How well do first-principles methods describe C12H2AgCl2N4 (P2/c)?

Volume
- calculated, r²SCAN+rVV10: 12.51 Å³/atom
- experiment: 12.97 Å³/atom (110 K, diffraction)